Computed values

Crystal; Space group; System; expt.; Functional; Result
hexagonal ScNi2Ge; P6_3/mmc, #194; (10-16) surface plane, treated as non-magnetic; -; r²SCAN; surface energy 1.79 J/m2
cubic Cu7Ag; Fm-3m, #225; -; -; phonons alone in r2SCAN, at 300 K; "mean free path of electrons at 300 K in r2SCAN, with any correction for spin-orbit coupling 34.6 nm; phonon-limited resistivity at 300 K in r2SCAN, with any correction for spin-orbit coupling 2.19 μΩ cm"
monoclinic Pb3TiO5; P2_1, #4; -; -; r²SCAN; "lattice thermal conductivity along a at 300 K by the Boltzmann equation in r2SCAN 1.15 W/(m K); lattice thermal conductivity along b at 300 K by the Boltzmann equation in r2SCAN 0.88 W/(m K); lattice thermal conductivity along c at 300 K by the Boltzmann equation in r2SCAN 1.19 W/(m K); free path beyond which half of the heat is carried at 300 K by the Boltzmann equation in r2SCAN 17.6 nm; mean lattice thermal conductivity with one isotope of each element at 300 K by the Boltzmann equation in r2SCAN 1.08 W/(m K); share of the heat-carrying phonons' scattering that is by four-phonon collisions at 300 K by the Boltzmann equation in r2SCAN 14.7 %"
MnAlGeO5; Pnnm; -; -; r2SCAN+U; energy of formation -2.42 eV/atom
tetragonal Ba5Bi2O2; P4/mmm, #123; -; -; r²SCAN; volume 34.5 Å³/atom
rocksaline MgMoN2; -; -; -; HSEsol; calculated band gap 1.23 eV
trigonal BaCa2MgSi2O8; P-3, #147; -; -; r²SCAN; "calculated least direct gap 6.13 eV; calculated band gap with spin-orbit coupling 6.02 eV"
HfTi4Te10; P-3m1; -; -; r2SCAN+rVV10; "mean ε2 of the transitions between bands from 800 to 2500 nm 20.2; mean absorption of a small sphere in water from 700 to 1350 nm 5.6 μm² per μm³; mean absorption of a small sphere in water from 400 to 700 nm 15.9 μm² per μm³"
tetragonal KCdAs; P4/nmm, #129; (001) surface plane; -; r2SCAN+rVV10; surface energy 0.24 J/m2
YAgSi; P-62m; -; -; r2SCAN, with independent particles; "film's extinction coefficient k at 248 nm 2.17; film's refractive index n at 248 nm 1.69"
monoclinic CuNbO3; C2/m, #12; -; smallest direct gap = 2.09 eV (powder, diffuse reflectance), band gap = 2.0 eV; HSE06; "calculated least direct gap 2.28 eV; calculated band gap with spin-orbit coupling 2.24 eV"
trigonal TaCo3Ga2; P-3m1, #164; -; -; PBEsol; net moment 0.33 μB/atom
cubic AlP; -; -; smallest direct gap = 3.55 eV (300 K); HSE06; calculated least direct gap 4.17 eV
tetragonal Ta2Ru; I4/mmm, #139; -; -; r²SCAN; "width of the hyperbolic range of photon energy 0.00 eV; chroma C* 5; lightness L* 78; redness a* -1; yellowness b* -5; least plasma energy over polarisations 4.73 eV"
LiBSe2; I-42d; -; -; r2SCAN+rVV10; net moment 0.00 μB/atom
YWC2; Pnma; -; -; r²SCAN; net moment 0.00 μB/atom
X1-La2SiO5; -; -; optical gap = 4.94 eV (undoped, indirect-allowed Tauc plot, diffuse reflectance); PBE0; calculated band gap 6.95 eV
tetragonal B2AsP; I-42d, #122; -; -; r²SCAN; "lattice thermal conductivity along a at 300 K by the Boltzmann equation in r2SCAN 262.88 W/(m K); lattice thermal conductivity along b at 300 K by the Boltzmann equation in r2SCAN 262.88 W/(m K); lattice thermal conductivity along c at 300 K by the Boltzmann equation in r2SCAN 263.23 W/(m K); free path beyond which half of the heat is carried at 300 K by the Boltzmann equation in r2SCAN 740.5 nm; mean lattice thermal conductivity with one isotope of each element at 300 K by the Boltzmann equation in r2SCAN 274.25 W/(m K); share of the heat-carrying phonons' scattering that is by four-phonon collisions at 300 K by the Boltzmann equation in r2SCAN 3.5 %"
La4ThSb5; I4/m; -; -; r²SCAN; "shear modulus 35 GPa; Young's modulus 87 GPa"
tetragonal SrTi2Bi2O; P4/mmm, #123; -; -; PBEsol; energy of formation -1.26 eV/atom
Ca2PdGa7; P-4m2; (112) surface; -; r²SCAN; work function 3.98 eV
yuanjiangite (AuSn); -; -; -; r²SCAN; bulk modulus 86 GPa
chalcopyrite CuBSe2; -; temperature: 300; -; Boltzmann equation in the hybrid HSE06; "mean lattice thermal conductivity at 300 K by the Boltzmann equation in HSE06 6.46 W/(m K); lattice thermal conductivity in its worst direction at 300 K by the Boltzmann equation in HSE06 6.19 W/(m K); ratio of the best direction's lattice thermal conductivity to the worst's at 300 K by the Boltzmann equation in HSE06 1.13; mean width of the phonons, as a share of their frequency, at 300 K by the Boltzmann equation in HSE06 1.50 %; share of the lattice thermal conductivity that is tunnelling between modes at 300 K by the Boltzmann equation in HSE06 3.00 %"
orthorhombic Tl2Cu2SnTe4; Ibam, #72; (001) surface plane; -; r2SCAN+rVV10; surface energy 0.43 J/m2
tetragonal AgMg2AlTe4; I-42m, #121; -; -; Boltzmann equation in r2SCAN+rVV10; "share of the lattice thermal conductivity that is tunnelling between modes at 300 K by the Boltzmann equation in r2SCAN 2.65 %; ratio of the lattice thermal conductivity in r2SCAN with dispersion forces at 300 K in the best direction to that in the worst 1; lattice thermal conductivity in r2SCAN with dispersion forces at 300 K in the worst direction 2.72 W/(m K); mean width of the phonons, as a share of their frequency, in r2SCAN with dispersion forces at 300 K 1.5 %; mean lattice thermal conductivity at 300 K by the Boltzmann equation in r2SCAN 2.72 W/(m K)"
hexagonal Sc3SeS2; P6_3/mmc, #194; (10-12) surface plane; -; r²SCAN; work function 2.97 eV
Y3InO6; Ia-3; -; -; HSEsol; net moment 0.00 μB/atom
monoclinic Ca3Ga3Al; C2/m, #12; -; -; r²SCAN; energy of formation -0.52 eV/atom
defect chalcopyrite ZnGa2S4; I-4; (103) surface; -; r2SCAN+rVV10; surface energy 0.82 J/m2
stannite-type CuZn2InS4; -; (101) surface plane; -; r2SCAN+rVV10; surface energy 0.75 J/m2
Cu2BeSnS4; I-42m; -; -; HSE06; calculated band gap 1.16 eV
monoclinic AgHgS; C2/m, #12; -; -; r²SCAN; "density 7.80 g/cm³; energy above competing phases 3 meV/atom; cohesive energy 2.25 eV/atom"